Relaxed structures from a DFT study of Sb on Pb's site in Pb2ZrTiO6 (R3m)

They can include metastable forms and reference structures, such as a clean host or a free molecule. Learned potentials proposed many of the starting structures, and made any amorphous part.

A periodic cell (O36Pb11SbTi6Zr6, charge +1), relaxed in r2SCAN with forces of up to 0.22 eV/Å left:
60
Lattice="5.7339 -6.621 -4.7477 -2.867 8.2762 -4.7477 5.7339 6.621 4.7477" pbc="T T T"
Sb 2.802 1.665 -9.128
O 4.152 2.32 -7.745
Ti 2.857 1.636 -6.126
O 5.739 -1.667 -5.314
O 4.235 0.762 -5.296
O 2.882 3.28 -5.296
O 7.123 5.698 -5.323
O 1.438 5.782 -5.322
O 4.286 5.821 -5.287
Pb 2.98 -1.68 -4.795
Pb 5.733 3.349 -4.784
Zr 5.797 0.016 -3.882
Zr 2.856 4.937 -3.894
Zr 8.587 4.91 -3.917
O 8.476 6.793 -3
O 7.319 9.071 -2.985
O 4.298 -0.944 -2.888
O 7.273 -0.896 -2.853
O 5.623 1.752 -2.862
O 1.299 4.104 -2.876
O 4.382 4.138 -2.854
O 7.071 4.067 -2.861
O 2.753 6.704 -2.874
O 1.535 9.113 -2.861
O 4.262 8.965 -2.819
Pb 5.63 -3.15 -2.492
Pb 0.123 6.504 -2.472
Pb 2.971 1.59 -2.445
Pb 8.77 1.67 -2.446
Pb 5.641 6.57 -2.443
Ti 2.801 -1.676 -1.501
Ti 8.582 -1.637 -1.483
Ti 0.031 3.272 -1.487
Ti 5.753 3.309 -1.503
Ti 2.876 8.266 -1.51
O 3.007 0.001 -0.586
O 1.418 2.448 -0.559
O 4.286 2.512 -0.556
O 7.144 2.461 -0.55
O 5.727 4.957 -0.551
O 1.4 7.46 -0.579
O 7.116 7.468 -0.584
O 8.683 -0.015 -0.543
O 10.017 2.512 -0.548
O 4.244 7.375 -0.545
O 2.885 9.908 -0.545
O 4.322 12.43 -0.506
Pb 5.63 -0.076 -0.078
Pb 2.93 4.97 -0.052
Pb 5.689 9.933 -0.037
Zr 2.879 1.659 0.835
Zr 8.494 1.669 0.846
Zr 5.765 6.59 0.905
O 2.905 3.37 1.887
O 8.642 3.385 1.9
O 4.25 5.68 1.88
O 7.322 5.771 1.884
O 5.632 8.382 1.855
O 4.334 10.724 1.907
Pb 5.534 3.313 2.263

A periodic cell (O36Pb11SbTi6Zr6, charge +1), relaxed in r2SCAN with forces of up to 0.18 eV/Å left:
60
Lattice="5.7339 -6.621 -4.7477 -2.867 8.2762 -4.7477 5.7339 6.621 4.7477" pbc="T T T"
Sb 2.824 1.682 -9.151
O 4.189 2.29 -7.761
Ti 2.866 1.648 -6.146
O 5.805 -1.654 -5.321
O 4.234 0.744 -5.321
O 2.93 3.3 -5.324
O 7.102 5.668 -5.333
O 1.403 5.75 -5.319
O 4.265 5.876 -5.301
Pb 2.949 -1.671 -4.805
Pb 5.768 3.353 -4.809
Zr 5.784 0.024 -3.885
Zr 2.867 4.949 -3.902
Zr 8.601 4.925 -3.925
O 8.446 6.81 -3.019
O 7.36 9.134 -3.007
O 4.308 -0.967 -2.89
O 7.309 -0.817 -2.86
O 5.6 1.761 -2.874
O 7.126 4.021 -2.869
O 1.359 4.051 -2.879
O 4.43 4.19 -2.873
O 2.747 6.705 -2.88
O 1.545 9.122 -2.866
O 4.281 8.945 -2.837
Pb 5.649 -3.173 -2.499
Pb 8.712 1.682 -2.456
Pb 0.122 6.538 -2.476
Pb 5.624 6.583 -2.465
Pb 2.923 1.616 -2.447
Ti 2.825 -1.653 -1.512
Ti 8.587 -1.633 -1.495
Ti 0.024 3.285 -1.495
Ti 5.746 3.322 -1.52
Ti 2.875 8.289 -1.516
O 3.021 0.011 -0.604
O 8.728 -0.005 -0.553
O 1.39 2.414 -0.562
O 7.123 2.424 -0.565
O 4.264 2.557 -0.569
O 9.988 2.574 -0.569
O 5.788 4.964 -0.571
O 4.236 7.351 -0.56
O 1.392 7.506 -0.579
O 7.116 7.517 -0.59
O 4.276 12.475 -0.558
O 2.928 9.911 -0.544
Pb 5.657 -0.051 -0.08
Pb 2.903 4.985 -0.062
Pb 5.712 9.956 -0.044
Zr 2.9 1.684 0.837
Zr 8.504 1.677 0.832
Zr 5.753 6.617 0.883
O 5.608 8.394 1.847
O 2.813 3.385 1.883
O 8.591 3.394 1.882
O 4.292 5.624 1.87
O 7.326 5.803 1.86
O 4.391 10.799 1.884
Pb 5.621 3.414 2.267

A periodic cell (O78Pb25SbTi13Zr13, charge +1), relaxed in r2SCAN with forces of up to 0.10 eV/Å left:
130
Lattice="11.4679 -3.3105 4.7477 8.6009 1.6552 -9.4954 2.867 8.2762 9.4954" pbc="T T T"
Sb 8.577 1.657 -9.145
O 9.905 2.345 -7.769
Ti 8.596 1.655 -6.152
O 10.005 0.803 -5.339
O 12.884 0.831 -5.331
O 15.749 0.804 -5.333
O 7.148 0.854 -5.349
O 8.625 3.304 -5.345
Pb 11.501 3.341 -4.777
Zr 11.468 -0.002 -3.875
Zr 17.126 0.034 -3.917
Zr 8.591 4.969 -3.877
O 18.798 -0.851 -3.017
O 12.995 -0.866 -2.879
O 15.704 -0.903 -2.866
O 17.186 1.74 -2.867
O 5.692 1.759 -2.878
O 11.443 1.755 -2.882
O 7.075 4.069 -2.886
O 10.126 4.108 -2.882
O 12.826 4.053 -2.879
Pb 11.42 6.694 -2.456
Pb 8.601 1.655 -2.427
Pb 14.308 1.676 -2.436
Ti 14.322 -1.647 -1.495
Ti 5.733 3.317 -1.516
Ti 11.453 3.307 -1.511
Ti 17.182 3.314 -1.501
O 2.929 0.013 -0.591
O 8.608 0.006 -0.575
O 14.35 0.005 -0.569
O 4.275 2.514 -0.575
O 7.149 2.475 -0.585
O 10.01 2.497 -0.583
O 12.885 2.468 -0.581
O 15.745 2.499 -0.573
O 18.622 2.467 -0.584
O 11.482 4.959 -0.567
O 17.201 4.964 -0.57
O 10.004 7.388 -0.594
O 12.886 7.467 -0.571
Pb 5.724 -0.035 -0.058
Pb 8.574 4.979 -0.052
Pb 11.449 0.017 -0.039
Pb 17.145 0.021 -0.033
Pb 14.357 4.977 -0.04
Zr 2.909 1.69 0.834
Zr 11.461 6.554 0.832
Zr 8.577 1.665 0.875
Zr 14.313 1.663 0.881
O 11.385 8.446 1.728
O 11.415 -1.539 1.862
O 4.369 0.795 1.884
O 7.072 0.76 1.871
O 10.113 0.814 1.864
O 12.804 0.774 1.875
O 15.854 0.801 1.864
O 2.826 3.391 1.886
O 8.575 3.422 1.871
O 14.305 3.426 1.869
O 20.026 3.398 1.869
O 9.949 5.749 1.88
O 7.256 5.78 1.871
O 12.981 5.789 1.886
O 15.679 5.757 1.874
O 18.739 5.766 1.875
Pb 14.314 -1.678 2.298
Pb 8.646 -1.646 2.297
Pb 5.732 3.318 2.322
Pb 11.451 3.274 2.309
Pb 17.213 3.307 2.303
Pb 8.489 8.208 2.288
Pb 14.449 8.212 2.286
Ti 5.718 0.014 3.231
Ti 8.599 4.962 3.241
Ti 14.318 4.961 3.242
Ti 11.46 -0.012 3.251
Ti 20.064 4.977 3.252
O 9.987 -0.775 4.158
O 12.884 -0.836 4.174
O 5.736 1.654 4.172
O 11.474 1.662 4.172
O 17.217 1.663 4.163
O 4.284 4.116 4.178
O 7.151 4.145 4.167
O 10.018 4.123 4.179
O 12.884 4.149 4.179
O 15.752 4.127 4.169
O 18.614 4.16 4.176
O 8.601 6.626 4.165
O 14.361 6.62 4.176
O 20.096 6.619 4.174
Pb 8.605 1.675 4.706
Pb 14.303 1.664 4.707
Pb 5.73 6.623 4.712
Pb 11.468 6.593 4.723
Pb 17.176 6.591 4.707
Zr 5.732 3.32 5.632
Zr 11.46 3.318 5.622
Zr 17.175 3.304 5.615
Zr 8.592 8.28 5.619
O 7.259 2.444 6.623
O 9.967 2.392 6.621
O 12.972 2.428 6.625
O 15.669 2.405 6.611
O 5.727 5.068 6.624
O 11.452 5.071 6.618
O 17.188 5.057 6.623
O 4.409 7.421 6.609
O 7.103 7.371 6.613
O 10.126 7.416 6.607
O 12.822 7.383 6.619
Pb 11.436 0.121 7.041
Pb 8.561 5 7.058
Pb 14.326 4.973 7.069
Ti 14.329 1.658 7.999
Ti 5.71 6.629 8.001
Ti 11.464 6.627 7.992
O 12.879 0.857 8.931
O 14.349 3.316 8.92
O 7.154 5.775 8.921
O 10.009 5.819 8.913
O 12.88 5.774 8.927
O 15.743 5.814 8.922
O 18.61 5.773 8.925
Pb 11.476 3.311 9.459
Zr 8.617 4.958 10.364
Zr 14.334 4.974 10.386
O 12.833 4.031 11.352
O 8.529 6.722 11.356

A periodic cell (O36Pb11SbTi6Zr6, charge +2, atomic moments summing to 0.8 μB), relaxed in r2SCAN with forces of up to 0.18 eV/Å left:
60
Lattice="5.7339 -6.621 -4.7477 -2.867 8.2762 -4.7477 5.7339 6.621 4.7477" pbc="T T T"
O 4.167 2.189 -7.806
O 1.65 2.683 -7.701
Ti 2.878 1.67 -6.149
O 7.1 5.525 -5.397
O 5.858 -1.674 -5.284
O 4.216 0.71 -5.337
O 3.016 3.307 -5.313
O 1.386 5.729 -5.312
O 4.314 5.965 -5.24
Pb 2.972 -1.615 -4.823
Pb 5.758 3.314 -4.823
Sb 8.356 8.343 -4.399
Zr 8.596 4.925 -3.955
Zr 5.824 0.014 -3.856
Zr 2.859 4.954 -3.891
O 8.259 6.829 -3.088
O 4.334 -1.002 -2.893
O 1.634 -0.741 -2.885
O 5.529 1.751 -2.87
O 7.165 3.954 -2.871
O 4.444 4.226 -2.85
O 2.696 6.705 -2.864
O 4.306 8.903 -2.855
O 1.402 4 -2.843
O 1.534 9.171 -2.847
O 7.375 -0.691 -2.749
Pb 5.637 -3.193 -2.515
Pb 2.916 1.622 -2.483
Pb 8.692 1.773 -2.539
Pb 0.108 6.542 -2.47
Pb 5.61 6.59 -2.504
Ti 8.62 -1.718 -1.531
Ti 2.822 -1.625 -1.504
Ti 0.007 3.287 -1.494
Ti 5.722 3.321 -1.524
Ti 2.882 8.278 -1.52
O 3.101 0.026 -0.604
O 7.077 2.303 -0.59
O 9.932 2.625 -0.579
O 5.846 4.936 -0.56
O 4.208 7.294 -0.56
O 1.383 7.555 -0.551
O 7.109 7.566 -0.596
O 4.226 12.59 -0.551
O 1.277 2.287 -0.54
O 4.208 2.622 -0.545
O 3.039 9.887 -0.522
O 9.194 -0.107 -0.398
Pb 5.614 -0.05 -0.103
Pb 2.953 4.989 -0.097
Pb 5.717 9.938 -0.058
Zr 2.861 1.663 0.829
Zr 8.471 1.734 0.831
Zr 5.764 6.618 0.874
O 4.344 5.537 1.846
O 5.547 8.398 1.829
O 2.693 3.385 1.888
O 8.505 3.409 1.893
O 4.41 10.854 1.887
Pb 5.65 3.378 2.215

A periodic cell (O78Pb25SbTi13Zr13, charge +2, atomic moments summing to 0.8 μB), relaxed in r2SCAN:
130
Lattice="11.4679 -3.3105 4.7477 8.6009 1.6552 -9.4954 2.867 8.2762 9.4954" pbc="T T T"
O 9.856 2.23 -7.841
Ti 8.591 1.685 -6.132
O 15.718 0.64 -5.362
O 9.974 0.73 -5.376
O 7.125 0.939 -5.304
O 12.867 0.892 -5.3
O 8.755 3.307 -5.294
Pb 11.514 3.352 -4.78
Sb 19.753 -1.635 -4.37
Zr 11.459 0.008 -3.875
Zr 17.079 0.101 -3.883
Zr 8.59 4.969 -3.863
O 15.748 -1.016 -2.883
O 13.027 -0.773 -2.858
O 18.809 -0.675 -2.904
O 5.558 1.778 -2.858
O 11.319 1.762 -2.883
O 7.143 3.98 -2.865
O 12.895 3.959 -2.871
O 10.188 4.233 -2.854
O 17.05 1.762 -2.839
Pb 11.509 6.649 -2.483
Pb 8.612 1.655 -2.434
Pb 14.267 1.714 -2.437
Ti 14.315 -1.635 -1.485
Ti 5.725 3.3 -1.502
Ti 11.448 3.314 -1.501
Ti 17.186 3.342 -1.469
O 9.983 7.194 -0.65
O 3.058 0.033 -0.599
O 8.703 0.004 -0.557
O 7.098 2.409 -0.562
O 12.831 2.363 -0.582
O 18.556 2.372 -0.554
O 9.977 2.577 -0.563
O 15.692 2.61 -0.557
O 14.459 0.001 -0.545
O 4.225 2.621 -0.538
O 11.63 4.941 -0.544
O 17.303 4.965 -0.505
O 12.82 7.609 -0.548
Pb 5.698 -0.062 -0.071
Pb 8.545 4.963 -0.053
Pb 11.441 0.026 -0.04
Pb 17.134 0.059 -0.039
Pb 14.403 4.998 -0.042
Zr 2.867 1.659 0.838
Zr 11.455 6.535 0.827
Zr 8.565 1.677 0.881
Zr 14.29 1.678 0.882
Zr 17.275 6.603 0.923
O 11.121 8.455 1.674
O 11.343 -1.549 1.889
O 7.132 0.649 1.885
O 12.835 0.722 1.89
O 10.122 0.848 1.884
O 4.387 0.876 1.918
O 15.92 0.955 1.874
O 2.7 3.366 1.904
O 8.488 3.411 1.898
O 14.223 3.447 1.873
O 19.871 3.424 1.888
O 9.999 5.661 1.897
O 15.729 5.707 1.888
O 7.288 5.849 1.895
O 13.028 5.904 1.913
O 18.841 5.958 2.016
Pb 8.662 -1.512 2.242
Pb 14.32 -1.682 2.285
Pb 17.132 3.237 2.29
Pb 5.699 3.312 2.318
Pb 11.424 3.276 2.322
Pb 8.439 8.221 2.259
Pb 14.45 8.179 2.251
Ti 5.709 0.003 3.238
Ti 20.098 4.862 3.22
Ti 11.465 -0.012 3.269
Ti 8.587 4.98 3.253
Ti 14.307 4.963 3.252
O 12.851 -0.885 4.176
O 9.971 -0.732 4.204
O 5.842 1.626 4.199
O 11.536 1.664 4.191
O 17.328 1.679 4.163
O 4.228 4.027 4.195
O 9.965 4.047 4.201
O 15.721 4.061 4.177
O 7.111 4.209 4.185
O 12.841 4.233 4.189
O 8.681 6.618 4.2
O 14.459 6.616 4.198
O 18.652 4.285 4.263
O 20.648 6.498 4.385
Pb 14.297 1.624 4.713
Pb 8.626 1.758 4.699
Pb 5.752 6.647 4.717
Pb 11.44 6.601 4.728
Pb 17.105 6.583 4.697
Zr 5.749 3.33 5.641
Zr 11.465 3.335 5.64
Zr 17.162 3.298 5.623
Zr 8.592 8.299 5.625
O 15.726 2.289 6.621
O 13.018 2.508 6.637
O 7.332 2.564 6.644
O 17.062 5.044 6.642
O 11.354 5.081 6.634
O 7.162 7.286 6.623
O 12.857 7.319 6.624
O 4.479 7.527 6.617
O 10.159 7.51 6.635
O 10.025 2.312 6.651
O 5.62 5.067 6.652
Pb 11.442 0.148 7.03
Pb 14.336 4.999 7.072
Pb 8.551 5.054 7.078
Ti 14.33 1.667 8.009
Ti 5.712 6.646 8.024
Ti 11.469 6.634 8.005
O 14.44 3.317 8.918
O 7.109 5.728 8.947
O 12.835 5.702 8.947
O 18.554 5.697 8.94
O 15.7 5.901 8.933
O 12.82 0.973 8.955
O 9.978 5.908 8.954
Pb 11.536 3.333 9.438
Zr 14.346 4.977 10.4
O 12.915 3.905 11.343
O 8.42 6.731 11.355
